{"compound": "Y3BiO7", "space_group": "P-1", "method": "DFT (r2SCAN)", "remark": "without LO-TO splitting", "highest-frequency Γ mode without LO–TO splitting [cm^-1]": 686}
{"compound": "Ta2Te", "space_group": "P4/nmm", "method": "r2SCAN+rVV10", "remark": "without LO-TO splitting", "highest-frequency Γ mode without LO–TO splitting [cm^-1]": 184}
{"compound": "CrGaPt2O8", "space_group": "Cmmm", "method": "DFT (r2SCAN)", "remark": "without LO-TO splitting", "highest-frequency Γ mode without LO–TO splitting [cm^-1]": 762}
{"compound": "wurtzite MgO", "space_group": "P63mc", "method": "DFT (r2SCAN)", "remark": "without LO-TO splitting", "highest-frequency Γ mode without LO–TO splitting [cm^-1]": 539, "measured": "MgO (rocksalt, Fm-3m): highest zone-centre phonon = 401 cm⁻¹ (powder, IR absorption)"}
{"compound": "Zn2B2O5", "space_group": "P-1", "method": "DFT (r2SCAN)", "remark": "without LO-TO splitting", "highest-frequency Γ mode without LO–TO splitting [cm^-1]": 1456}
{"compound": "In2VO5", "space_group": "Cmcm", "method": "r2SCAN+U", "remark": "has imaginary modes; without LO-TO splitting", "highest-frequency Γ mode without LO–TO splitting [cm^-1]": 785}
{"compound": "LiCSO3F3", "space_group": "P2_1/c", "method": "r2SCAN+rVV10", "remark": "without LO-TO splitting", "highest-frequency Γ mode without LO–TO splitting [cm^-1]": 1349}
{"compound": "Bi2Ti2O7", "space_group": "C2/m", "method": "DFT (r2SCAN)", "remark": "without LO-TO splitting", "highest-frequency Γ mode without LO–TO splitting [cm^-1]": 831}
{"compound": "GaAgSiSe4", "space_group": "I-4", "method": "r2SCAN+rVV10", "remark": "without LO-TO splitting", "highest-frequency Γ mode without LO–TO splitting [cm^-1]": 423}
{"compound": "Ba6Lu2W3O18", "space_group": "R-3m", "method": "DFT (r2SCAN)", "remark": "without LO-TO splitting", "highest-frequency Γ mode without LO–TO splitting [cm^-1]": 849}
{"compound": "MgSiO3 post-perovskite", "space_group": "Cmcm", "method": "DFT (r2SCAN)", "remark": "without LO-TO splitting", "highest-frequency Γ mode without LO–TO splitting [cm^-1]": 828, "measured": "MgSiO3 (R-3): highest zone-centre phonon = 802 cm⁻¹ (powder, 293 K, Raman spectroscopy)"}
{"compound": "VGaIn2O6", "space_group": "R3", "method": "r2SCAN+U", "remark": "without LO-TO splitting", "highest-frequency Γ mode without LO–TO splitting [cm^-1]": 656}
{"compound": "Ca2Pd3O8", "space_group": "C2/m", "method": "DFT (r2SCAN)", "remark": "without LO-TO splitting", "highest-frequency Γ mode without LO–TO splitting [cm^-1]": 638}
{"compound": "Ag2Pt3O8", "space_group": "C2/m", "method": "DFT (r2SCAN)", "remark": "without LO-TO splitting", "highest-frequency Γ mode without LO–TO splitting [cm^-1]": 625}
{"compound": "GeS", "space_group": "Imm2", "method": "r2SCAN+rVV10", "remark": "without LO-TO splitting", "highest-frequency Γ mode without LO–TO splitting [cm^-1]": 309}
{"compound": "Rb2TeO3", "space_group": "C2/m", "method": "DFT (r2SCAN)", "remark": "has imaginary modes; without LO-TO splitting", "highest-frequency Γ mode without LO–TO splitting [cm^-1]": 776}
{"compound": "NaOCN", "space_group": "R3m", "method": "DFT (r2SCAN)", "remark": "without LO-TO splitting", "highest-frequency Γ mode without LO–TO splitting [cm^-1]": 2270}
{"compound": "Cu8O7", "space_group": "Cm", "method": "DFT (r2SCAN)", "remark": "without LO-TO splitting", "highest-frequency Γ mode without LO–TO splitting [cm^-1]": 657}
{"compound": "In(NH3)(NH2)F2", "space_group": "P21/c", "method": "r2SCAN+rVV10", "remark": "without LO-TO splitting", "highest-frequency Γ mode without LO–TO splitting [cm^-1]": 3508}
{"compound": "Ba2HfO4", "space_group": "I4/mmm", "method": "DFT (r2SCAN)", "remark": "without LO-TO splitting", "highest-frequency Γ mode without LO–TO splitting [cm^-1]": 544}
{"compound": "Y2VO4(PO4)", "space_group": "I-4m2", "method": "DFT (r2SCAN)", "remark": "without LO-TO splitting", "highest-frequency Γ mode without LO–TO splitting [cm^-1]": 1030}
{"compound": "Sr3Ti2MoO9", "space_group": "C2/m", "method": "r2SCAN+U", "remark": "without LO-TO splitting", "highest-frequency Γ mode without LO–TO splitting [cm^-1]": 817}
{"compound": "CuAlS2O8", "space_group": "C2/m", "method": "DFT (r2SCAN)", "remark": "has imaginary modes; without LO-TO splitting", "highest-frequency Γ mode without LO–TO splitting [cm^-1]": 1267}
{"compound": "RhBiSbO6", "space_group": "P-31c", "method": "DFT (r2SCAN)", "remark": "has imaginary modes; without LO-TO splitting", "highest-frequency Γ mode without LO–TO splitting [cm^-1]": 638}